Computed values

Compound; Space group; System; measured; Method; Mean atomic volume [Å³/atom]
trigonal Cd5ZnS4Te2; P3m1; -; -; vdW-DF3-opt1; 26.8
monoclinic Ba2SmZrO6; C2/m; -; -; HSE06; 15.5
BiSbTe3; P2/m; -; -; SCAN+rVV10; 33.4
trigonal BaCa2As2; P-3m1; -; -; GGA-PBEsol; 31.9
tetragonal WNi; P4/mmm; -; -; OFR2; 13.0
hexagonal AgZnSn; P63mc; -; -; AM05; 22.6
orthorhombic InTaO4; Cmmm; -; InTaO4 (P2/c): volume = 11.98 Å³/atom (diffraction); PET-OMAD-S+D3(BJ) (machine-learned potential); 12.2
Mo4TeSSe6; Cm; -; -; BEEF-vdW; 22.5
GaAl2PAs2; P3m1; +2.4% biaxial strain in the (0001) plane; -; ωB97X; 22.8
rhombohedral MgZn3S2Te2; R3m; -; -; vdW-DF3-opt1; 24.6
KLiHgF6; P312; -; -; GGA-PBEsol; 16.2
MgTi2O4; Fd-3m; +2% biaxial strain in the (110) plane; -; PET-OMat-S (machine-learned potential); 11.4